DFT results

Crystal & Symmetry & Case & Functional & Theoretical lowest direct band-gap energy E$_{dir}$ [eV] & observed \\
\hline
ordered AlSb$_{0.5}$As$_{0.5}$ & F$\bar{4}$3m & - & DFT (PBE) & 0.513 & - \\
ordered GaP$_{0.2}$As$_{0.8}$ & R3m & - & LAK & 1.262 & GaP0.2As0.8 (alloy, F-43m): band gap 1.62 eV (300 K) \\
Bi$_2$Mg$_3$S$_2$Cl$_8$ & C2/m & - & HSE06@PBE & 3.054 & - \\
Be$_2$MgP$_2$ & P$\bar{3}$m1 & - & DFT (PBE) & 2.757 & - \\
TlNaI2 & P4/mmm & - & HSE06 hybrid DFT & 3.210 & - \\
niobium(III) nitride & I4$_1$md & - & r2SCAN meta-GGA & 0.843 & - \\
ZnTiCSe & R3m & - & revPBE & 0.991 & - \\
willemite-II Si3N4 & I-43d & - & HSE06@PBE & 5.637 & Si3N4 (cubic spinel, Fd-3m): band gap 4.8 eV (powder, soft X-ray absorption and emission spectroscopy) \\
α-tungstic oxide & P4/nmm & +4.5% shear deformation between [001] and [110] & HSE06@PBE & 2.183 & unstrained WO3 (P21/c): smallest direct gap 3.5 eV (direct optical gap, photoelectrochemical) \\
InAgPBr & I2$_1$2$_1$2$_1$ & - & r2SCAN meta-GGA & 0.893 & - \\
ordered Ga$_{0.5}$Al$_{0.5}$N & P3m1 & at the lattice parameters of InAlN$_2$ & HSE06 hybrid DFT & 2.833 & - \\
SnSrBr$_4$ & P4/nmm & pressurized to 1 GPa & PBE0@PBE & 4.403 & - \\
BiSbSeTe$_2$ & Cm & under biaxial strain of +4.5% in the (001) plane, other dimensions fixed & PBE+D3 & 0.410 & - \\
ZnCdMg$_2$O$_4$ & Pm & +2.25% shear deformation between [001] and [010] & HSE06@PBE & 2.734 & - \\
ordered Sn$_{0.25}$Ge$_{0.75}$S & Pm & - & HSE06@PBE & 1.845 & Sn0.25Ge0.75S (Pnma): smallest direct gap 1.43 eV (nanostructure, diffuse reflectance) \\
Ga$_2$InYO$_6$ & R3 & - & DFT (PBEsol) & 2.640 & - \\
WMo3Te8 & Pmm2 & -1% biaxial strain in the (010) plane & HSE06@PBE & 1.230 & - \\
AlScO3 & P3m1 & - & HSE06 hybrid DFT & 5.255 & - \\
ZrSnPb$_2$O$_6$ & P4/mmm & at the lattice parameters of Pb$_2$SnTiO$_6$ & DFT-LDA & 2.428 & - \\
AlNbAs2Br2 & - & sheet, +1.6% biaxial strain in its plane & DFT (PBE) & 0.814 & - \\
ScMgSe$_2$I & I$\bar{4}$m2 & - & GW (G0W0 from PBE) & 3.222 & - \\
Mg2SSe & P3m1 & at 2 GPa & GW (G0W0 from PBE) & 4.357 & - \\
elpasolite caesium lithium yttrium chloride & Fm$\bar{3}$m & - & WC & 4.831 & band gap 7.5 eV (estimate from optical spectroscopy) \\
SnGeO4 & Cmmm & -3% uniaxial strain along [001] & GW (G0W0 from PBE) & 2.876 & - \\